Simulation summary

DFT-LDA gives AsGaB₂N₄ [Pm] a volume of 8.6 Å³/atom.

SevenNet-l3i5+D3(BJ) (machine-learned potential) predicts that ordered CdS₀.₅Se₀.₅ [R3m] (under biaxial strain of -2% in the (0001) plane) has a volume of 26.4 Å³/atom.

GGA-PBE gives Sn₂HfPb₃O₉ [P4/mmm] (at 5 GPa) a volume of 13.7 Å³/atom.

AM05 gives ordered Hf₀.₅Zr₀.₅O₂ [P4̄m2] a volume of 11.0 Å³/atom.

As measured, ZnNi (Pm-3m) has a volume of 12.30 Å³/atom (diffraction). DFT-LDA predicts that β-ZnNi [Pm3̄m] has a volume of 11.1 Å³/atom.

PET-OMAD-S (machine-learned potential) gives Mn₂Nb₂TaSc [Imm2] (at 5 GPa) a volume of 15.4 Å³/atom.

PET-OMat-S+D3(BJ) (machine-learned potential) gives In₃PAsSb [Cm] a volume of 29.5 Å³/atom.

CHGNet 0.3.0 (machine-learned potential) predicts that Te₂MoO₉ [P4/mmm] has a volume of 14.2 Å³/atom.

In the lab, PbF2 (Pnma) shows a volume of 15.91 Å³/atom (diffraction). GGA-PBE gives α-plumbous fluoride a volume of 17.0 Å³/atom.

GGA-PBEsol gives Li₃SbAs₂Cl₂ [Fmm2] (at 3 GPa) a volume of 18.4 Å³/atom.

GGA-PBE predicts that Zn₃Ag₃Si₂ [Pmm2] has a volume of 16.3 Å³/atom.

Measurements on TaSi2 (P6422) find a volume of 14.47 Å³/atom (diffraction). GGA-PBE predicts that TaSi2 [I4/mmm] has a volume of 14.8 Å³/atom.

Measurements on InAs (F-43m) find a volume of 27.79 Å³/atom (diffraction). GGA-PBEsol predicts that wurtzite InAs [P63mc] has a volume of 28.1 Å³/atom.

GGA-PBE predicts that WSiC₂ [P6₃mc] (ε_[0001] = -3%, uniaxial) has a volume of 11.6 Å³/atom.

In the lab, unstrained Cd2SrSb2 (P-3m1) shows a volume of 30.04 Å³/atom (diffraction). GGA-PBE gives Cd₂SrSb₂ [P3̄m1] (under biaxial strain of +0.75% in the (101̄0) plane) a volume of 31.7 Å³/atom.

Experimentally, CaSnO3 (Pm-3m) has a volume of 12.28 Å³/atom (diffraction). GGA-PBE gives cubic perovskite calcium metastannate a volume of 13.4 Å³/atom.